PBEsol run on rhombohedral FeCrLa2O6 in R-3 (remark: doubtful) finished: density of states within about 0.2 eV of the Fermi level = 1.181 states/eV per atom
PBE+rVV10L run on Sn2SSe in Pmm2, -1% biaxial strain in the (001) plane finished: energy relative to the unstrained cell = 1.714 meV/atom, mean in-plane stress, positive in tension = -1.043 GPa
Stillinger-Weber (force field) run on trigonal ordered Cd0.5Hg0.5S in P3m1, -1% uniaxial strain along [11-20] finished: energy relative to the unstrained cell = 0.691 meV/atom, uniaxial stress, positive in tension = -0.885 GPa
GW (G0W0 from PBE) run on monoclinic ordered GeS0.5Se0.25Te0.25 in Pm, -1% biaxial strain in the (001) plane finished: calculated smallest direct gap = 1.006 eV
LDA run on tetragonal Ti4LaBa2LiO12 in I4/mmm finished: calculated band gap = 1.84 eV
PBE run on orthorhombic PbPdHf in Cmcm, at 10 GPa (remark: doubtful: the average over energy may be far from the value at the Fermi level itself, and can even change the other way) finished: density of states within about 0.4 eV of the Fermi level = 0.581 states/eV per atom
PBE run on monoclinic Zn2CdMg3O6 in Cm, +2% biaxial strain in the (001) plane finished: energy relative to the unstrained cell = 4.544 meV/atom, mean in-plane stress, positive in tension = 2.891 GPa
PBEsol run on monoclinic AlAuRu3B7 in Pm, +2% biaxial strain in the (001) plane, other dimensions held (remark: doubtful) finished: energy relative to the unstrained cell = 13.69 meV/atom
r2SCAN run on cubic FeTlRb2F6 in Fm-3m finished: largest spin moment on one atom = 4.270 μB
optB86b-vdW run on hexagonal InB2P3 in P-6m2 finished: density of states within about 0.4 eV of the Fermi level = 0.296 states/eV per atom
HSE06@PBE run on trigonal GeBiSb3S7 in P3m1 finished: calculated smallest direct gap = 0.858 eV
r2SCAN run on LuScSi2O7 in C2/m, C2 order with 67% unlike pairs finished: formation energy = -3.50 eV per atom
PBE run on monoclinic CuAgGeS3 in Cm finished: formation energy = -0.27 eV per atom
PBE run on MnZn4S5 in P3m1, -1.6% biaxial strain in the (11-20) plane finished: strain normal to the (11-20) plane = 1.468 %
PW91 run on rhombohedral Sn3TiS8 in R-3m (remark: doubtful: it includes the strain energy of another functional's geometry) finished: formation energy = -0.57 eV per atom
HSE06 run on GeO, sheet finished: electron affinity = 2.98 eV
PBEsol run on trigonal ordered Ga0.75Al0.25As in P3m1, +1.5% biaxial strain in the (0001) plane finished: volume = 23.5 Å³ per atom
optB86b-vdW run on B2 potassium bromide finished: calculated band gap = 4.08 eV; vs experiment: KBr (Fm-3m): optical gap = 6.7 eV (lowest absorption peak)
SevenNet-l3i5 (machine-learned potential) run on CuAu-ordered GaSb0.5As0.5 in P-4m2 finished: bulk modulus = 48 GPa
PBEsol run on alpha-silicon nitride, -0.5% uniaxial strain along [0001] (remark: doubtful) finished: hole mass (harmonic mean over directions) = 1.357 m_e
PBEsol run on cubic rhenium trioxide in Pm-3m finished: lattice constant a = 3.768 Å, density = 7.271 g/cm³, mean distance to the nearest neighbour = 1.884 Å, shortest distance from O to its first shell of neighbours = 1.884 Å, longest distance from O to its first shell of neighbours = 1.884 Å; vs experiment: a = 3.75 Å (cubic ReO3 type, approximate value), density = 7.43 g/cm³
SevenNet-l3i5 (machine-learned potential) run on rhombohedral ordered Mg0.75Zn0.25O in R-3m finished: energy relative to the P4/mmm structure = 2.45 meV/atom
PBEsol run on orthorhombic Ga4NiPdLa2 in Amm2, +0.5% uniaxial strain along [010] finished: longest distance from La to its first shell of neighbours = 3.416 Å, mean transverse strain = -0.133 %
PET-MAD-S 1.6 (machine-learned potential) run on rhombohedral MgPb3S4 in R-3m finished: formation energy = -0.91 eV per atom
PBEsol run on hexagonal MoZrN2 in P-6 finished: volume = 11.4 Å³ per atom
SCAN run on PdIrGe in P63/mmc, at 8 GPa finished: density of states within about 0.2 eV of the Fermi level = 0.494 states/eV per atom
PET-MAD-S 1.6+D3(BJ) (machine-learned potential) run on rhombohedral BiSbSe2Te in R3m finished: volume = 29.7 Å³ per atom
LDA run on monoclinic ordered YTa0.5Nb0.5O4 in C2, -2.25% biaxial strain in the (100) plane, other dimensions held (remark: doubtful) finished: hole mass (harmonic mean over directions) = 2.071 m_e
PET-MAD-S 1.6 (machine-learned potential) run on monoclinic AlGa3In2P6 in Cm finished: volume = 22.1 Å³ per atom
rVV10 run on Ba2TiRuO6 in P4/mmm finished: elastic constant C13 = 103.0 GPa, elastic constant C33 = 289.7 GPa, elastic constant C44 = 102.0 GPa, Poisson's ratio (Hill average) = 0.255, longitudinal speed of sound in a polycrystal = 6.637 km/s, transverse speed of sound in a polycrystal = 3.804 km/s
LDA run on trigonal ordered Mg0.25Cd0.375Zn0.375O in P3m1 finished: electron effective mass = 0.14 electron masses
PBEsol run on monoclinic scandium aluminate in C2/m finished: mean distance from the Sc site to its 6 nearest neighbours = 2.112 Å